Ta2CrC3 in Immm (+1% biaxial strain in the (001) plane) was studied in PBE, where its density of states within about 0.2 eV of the Fermi energy equals 0.263 states/eV per atom, its spin polarization near EF equals -0.61 % and its highest spin moment of any atom equals 2.466 Bohr magnetons.
Within AM05, PbSiGe2 in P-4m2 (+1% uniaxial strain along [110], other dimensions held) (remark: doubtful) is found to have a density of states within about 0.2 eV of the Fermi energy of 0.097 states/eV per atom.
Within PBEsol, orthorhombic C2 Hf1 N2 Ti3 in Pmm2 (ε_[010] = -1.5%, uniaxial) is found to have a density of states within about 0.2 eV of the Fermi energy of 0.264 states/eV per atom, a strain energy of 4.511 meV atom⁻¹ and a longitudinal stress in uniaxial tension (+) or compression (−) of -9.382 GPa.
Within PBE+D3(BJ), hexagonal Mn1 S2 Se2 V1 in P6̄m2 (remark: not the ground state) is found to have a density of states within about 0.2 eV of the Fermi energy of 0.592 states/eV per atom, a spin polarization near EF of 38.09 % and a highest spin moment of any atom of 1.261 Bohr magnetons.
rhombohedral Mo3 Ta1 in R3̄m was studied in PBEsol, where its density of states within about 0.2 eV of the Fermi energy equals 0.448 states/eV per atom, its average Fermi velocity equals 7.518 10⁵ m/s, its direction-averaged ωp equals 7.261 eV, its Drude ħω_p (ab-plane component) equals 7.059 eV, its Drude plasma frequency for light polarized along c equals 7.647 eV and its mean ρ0 × λ over crystal directions equals 8.566 10⁻¹⁶ Ω m².
rhombohedral Mo1 W3 in R3̄m (under biaxial strain of +2% in the (0001) plane) was studied in r²SCAN, where its density of states within about 0.2 eV of the Fermi energy equals 0.442 states/eV per atom, its average Fermi velocity equals 7.881 10⁵ m/s, its strain energy equals 20.66 meV atom⁻¹ and its mean in-plane stress (negative in compression) equals 10.13 GPa.
B2 LuAu in Pm-3m (on the lattice of YAu) was studied in AM05, where its density of states within about 0.2 eV of the Fermi energy equals 0.493 states/eV per atom, its average Fermi velocity equals 7.026 10⁵ m/s, its shear modulus (VRH average) equals 41.49 GPa, its Hill Young's modulus EH equals 107.9 GPa, its elastic constant C11 equals 138.8 GPa and its elastic constant C12 equals 66.03 GPa.
Within LAK, monoclinic Ge1 Ir2 Pt2 Si3 in Pm is found to have a density of states within about 0.2 eV of the Fermi energy of 0.122 states/eV per atom.
Th2Cu in I4/mcm (on the lattice of Th2Au) was studied in LDA, where its density of states within about 0.2 eV of the Fermi energy equals 1.355 states/eV per atom.
Within PBE, tetragonal Al1 Cr1 Ni6 in P4/mmm is found to have a density of states within about 0.2 eV of the Fermi energy of 1.140 states/eV per atom, a spin polarization near EF of 60.41 % and a highest spin moment of any atom of 1.698 Bohr magnetons.
hexagonal Fe₃Sn was studied in PBE, where its density of states within about 0.2 eV of the Fermi energy equals 0.635 states/eV per atom, its spin polarization near EF equals -2.72 % and its highest spin moment of any atom equals 2.338 Bohr magnetons. In the lab, Fe3Sn (P63/mmc) shows an ordered moment of 2.2 μB (for Fe, saturation magnetisation).
rhombohedral Co1 Ni2 Pd1 in R3m was studied in WC, where its density of states within about 0.2 eV of the Fermi energy equals 1.260 states/eV per atom, its average Fermi velocity equals 2.869 10⁵ m/s, its spin polarization near EF equals -70.58 % and its highest spin moment of any atom equals 1.815 Bohr magnetons.
rhombohedral As1 Ga1 In1 Sb1 in R3m (under biaxial strain of -1.5% in the (0001) plane) was studied in PBE+D3(BJ), where its density of states within about 0.2 eV of the Fermi energy equals 0.127 states/eV per atom, its strain energy equals 4.018 meV atom⁻¹ and its mean in-plane stress (negative in compression) equals -1.454 GPa.
Within PBEsol, rhombohedral C1 Si1 Ta1 Zr1 in R3m (at p = 6 GPa) is found to have a density of states within about 0.2 eV of the Fermi energy of 0.611 states/eV per atom and an average Fermi velocity of 4.243 10⁵ m/s.
Within PBE, TaNbCo4 in F-43m is found to have a density of states within about 0.2 eV of the Fermi energy of 1.526 states/eV per atom, a spin polarization near EF of -11.14 % and a highest spin moment of any atom of 0.251 Bohr magnetons.
Within LAK, 6R-CaSi₂ is found to have a density of states within about 0.2 eV of the Fermi energy of 0.128 states/eV per atom.